DFT results

An atomically thin sheet of SnO (Pmn2₁) (2-layer-thick film) was studied in PBE+D3, where its electron affinity equals 3.01 eV. As measured, SnO (P4/nmm) has an electron affinity of 3.8 eV (printed film about 4 nm thick, UPS).

Within DFT-LDA, an atomically thin sheet of BN (P-6m2) (3-layer-thick film) is found to have an electron affinity of 1.76 eV. As measured, BN (cubic, F-43m) has an electron affinity of -0.3 eV.

Within DFT (PBEsol), the rock-salt CaSe(1 1 0) surface (4.2 Å thick film) is found to have an electron affinity of 2.34 eV. When CaSe (Fm-3m) is measured, the electron affinity is 2.32 eV (temperature dependence of conductivity and thermionic emission).

A sheet of Bi3SbSeSTe4 was studied in revPBE (remark: doubtful), where its electron affinity equals 4.22 eV.

Within HSE06@PBE, the CsKSnCl₆(1 1 0) surface (F-43m) (11.2 Å thick film) is found to have an electron affinity of 4.32 eV.

The (001) surface of NaMgF3 (Pnma) (8.0 Å film) was studied in PBEsol+D3(BJ), where its electron affinity equals 2.10 eV.

Within DFT (PBEsol), the (010) surface of FeNiB2 (P21/m) (7.5 Å film) (remark: doubtful) is found to have an electron affinity of 5.29 eV.

Within DFT (PBE), the (110) surface of ZnO (F-43m) (9.8 Å film) is found to have an electron affinity of 4.85 eV. Experiment gives ZnO (P63mc) an electron affinity of 4.5 eV.